{"formula": "tetragonal mercury monobromide", "sg": "I4/mmm, #139", "xc": "r2SCAN+D4", "theoretical Eg^dir [eV]": 2.886}
{"formula": "Cu2NiSnS4", "sg": "I-4", "case": "-1.5% biaxial strain in the (001) plane", "xc": "SevenNet-l3i5 (machine-learned potential)", "E_strained − E_unstrained [meV atom⁻¹]": 1.406, "average in-plane stress (σxx + σyy)/2 (tensile > 0) [GPa]": -0.780}
{"formula": "cubic MnTiSr2O6", "sg": "Fm-3m, #225", "xc": "mBJ", "remark": "doubtful", "theoretical band gap [eV]": 2.29}
{"formula": "ordered Ge0.5Sn0.5Se2", "case": "2D sheet, under an in-plane biaxial strain of +2.4%", "xc": "DFT (LDA)", "frequency of the lowest Γ-point optical mode (negative values denote imaginary frequencies) [cm⁻¹]": 63.51}
{"formula": "tetragonal Li2NaF3", "sg": "I4/mmm, #139", "case": "ε_[001] = +1%, uniaxial", "xc": "HSE06@PBE", "theoretical band gap [eV]": 9.46}
{"formula": "Ga4TeSeS2", "sg": "P3m1", "case": "+1.6% biaxial strain in the (0001) plane", "xc": "vdW-DF2", "remark": "doubtful: the gap is so narrow that the bands may be inverted", "average electron effective mass [m₀]": 0.08}
{"formula": "ScInN2", "sg": "R-3m", "xc": "DFT-PBEsol", "ΔHf [eV/atom]": -1.18}
{"formula": "cubic Pd6FeMn", "sg": "Fm-3m, #225", "case": "(001) in-plane biaxial strain of +3%, no out-of-plane cell relaxation", "xc": "DFT-PBEsol", "net spin moment [μB/atom]": 1.13}
{"formula": "orthorhombic W2Ti", "sg": "Cmmm, #65", "case": "+1.5% equibiaxial strain in (001)", "xc": "DFT-PBE", "theoretical band gap [eV]": 0.00}
{"formula": "SnPb4Ge5", "sg": "I-4m2", "xc": "SCAN", "atomic volume [Å³/atom]": 31.2}
{"formula": "Hf3Mo3CN5", "sg": "P3m1", "xc": "DFT-PBE", "average DOS within approximately ±0.4 eV of the Fermi level [states/eV per atom]": 0.498}
{"formula": "hexagonal tungsten(IV) sulfide", "sg": "P63/mmc, #194", "case": "+0.5% equibiaxial strain in (0001)", "measured": "WS2 (P63/mmc): highest zone-centre phonon 438 cm⁻¹ (at 300 K, by infrared reflectance, on a pressed pellet)", "xc": "PBE+D3(BJ)", "remark": "without LO-TO splitting", "ω_max(Γ) [cm⁻¹]": 436}
{"formula": "ordered Cd0.5Zn0.5Cl2", "case": "2D sheet, under an in-plane biaxial strain of +0.5%", "xc": "PW91", "conduction band minimum below the vacuum level [eV]": 3.97}
{"formula": "orthorhombic Cr2ZrN3", "sg": "Immm, #71", "xc": "SevenNet-l3i5 (machine-learned potential)", "frequency of the lowest Γ-point optical mode (negative values denote imaginary frequencies) [cm⁻¹]": -48.54}
{"formula": "LiLa2RuO6", "sg": "P21/c", "case": "-0.75% uniaxial strain along [010]", "xc": "DFT-PBE", "remark": "not the ground state", "longest center-to-vertex distance in the Ru coordination polyhedron [Å]": 1.976, "mean transverse strain ε_trans [%]": 0.211}
{"formula": "trigonal Ta2NbO6", "sg": "P-3m1, #164", "case": "(0001) in-plane biaxial strain of +2.4%, no out-of-plane cell relaxation", "xc": "DFT-PBE", "mean nearest-neighbour (NN) spacing [Å]": 2.118, "shortest Ta–neighbor distance in the first coordination shell [Å]": 2.037, "longest center-to-vertex distance in the Ta coordination polyhedron [Å]": 2.264}
{"formula": "orthorhombic Ga3PdEu", "sg": "Cmcm, #63", "xc": "PBE+U", "net spin moment [μB/atom]": 0.00}
{"formula": "Ga3AlSb3As", "sg": "Amm2", "xc": "DFT-PBE", "lattice constant a [Å]": 4.312, "cell length b [Å]": 8.640, "cell parameter along the c axis [Å]": 12.19, "calculated density [g cm⁻³]": 4.946, "mean nearest-neighbour (NN) spacing [Å]": 2.596, "shortest Sb–neighbor distance in the first coordination shell [Å]": 2.640}
{"formula": "trigonal ordered Sc0.25In0.5Ga0.25N", "sg": "P3m1, #156", "case": "-1.2% equibiaxial strain in (0001)", "xc": "DFT-PBE", "atomic volume [Å³/atom]": 14.4}
{"formula": "MnP-type palladium monosilicide", "sg": "Pnma, #62", "case": "-1.5% equibiaxial strain in (001)", "xc": "PET-OMAD-S (machine-learned potential)", "E_strained − E_unstrained [meV atom⁻¹]": 4.258, "average in-plane stress (σxx + σyy)/2 (tensile > 0) [GPa]": -3.149}
{"formula": "Cu2Cr2PAs", "sg": "P4mm", "case": "+1.8% shear strain between [110] and [001]", "xc": "DFT-PBEsol", "mean nearest-neighbour (NN) spacing [Å]": 2.375, "shortest Cu–neighbor distance in the first coordination shell [Å]": 2.414, "longest center-to-vertex distance in the Cu coordination polyhedron [Å]": 2.966}
{"formula": "orthorhombic Ta3SbO10", "sg": "Pmm2, #25", "case": "+2.4% [001] uniaxial strain, lateral dimensions fixed", "xc": "DFT-PBEsol", "average electron effective mass [m₀]": 0.63}
{"formula": "VSi5C6", "sg": "P3m1", "case": "spins alternating (0001) planes", "xc": "DFT (LDA)", "remark": "doubtful: it includes the strain energy of another functional's geometry", "ΔE with respect to the FM-initialized state [meV per V atom]": -0.01}
{"formula": "CoGe", "sg": "F-43m", "xc": "DFT-PBEsol", "average DOS within approximately ±0.2 eV of the Fermi level [states/eV per atom]": 0.626, "mean carrier speed at the Fermi energy [10⁵ m/s]": 5.017, "energy relative to the P213 phase [meV atom⁻¹]": 819.6}
{"formula": "PtIr2NiSi4", "sg": "Pm", "xc": "DFT-PBE", "average DOS within approximately ±0.2 eV of the Fermi level [states/eV per atom]": 0.193}
{"formula": "cubic ordered Sc0.25Ga0.75N", "sg": "Pm-3m, #221", "case": "+1.5% equibiaxial strain in (110)", "xc": "DFT-PBEsol", "theoretical band gap [eV]": 0.00}
{"formula": "zinc-blende GaAs", "sg": "F-43m", "case": "+4.5% uniaxial strain along [110], other dimensions held", "xc": "bond-order (force field)", "frequency of the lowest Γ-point optical mode (negative values denote imaginary frequencies) [cm⁻¹]": 288.2}
{"formula": "orthorhombic Ta3NaO8", "sg": "Pmmn, #59", "case": "ε_[010] = +2.4%, uniaxial", "xc": "DFT-PBEsol", "longest center-to-vertex distance in the Ta coordination polyhedron [Å]": 2.034, "mean transverse strain ε_trans [%]": -0.713}
{"formula": "rhombohedral Al2BaB2O7", "sg": "R32, #155", "xc": "r2SCAN+rVV10", "average electron effective mass [m₀]": 0.54}
{"formula": "CsCrP2Se7", "sg": "C2", "xc": "PET-OMat-S (machine-learned potential)", "atomic volume [Å³/atom]": 32.0}
{"formula": "trigonal ordered WS1.75Te0.25", "sg": "P3m1, #156", "case": "ε_[11-20] = -3%, uniaxial", "xc": "PET-OMAD-S+D3(BJ) (machine-learned potential)", "E_strained − E_unstrained [meV atom⁻¹]": 11.62, "σ (uniaxial, tension positive) [GPa]": -7.217}
{"formula": "trigonal ordered Hf0.5Ti0.5Se2", "sg": "P-3m1, #164", "case": "ε_[11-20] = +2%, uniaxial", "xc": "r2SCAN+rVV10", "remark": "doubtful: the gap is so narrow that the bands may be crossed or inverted", "theoretical band gap [eV]": 0.09}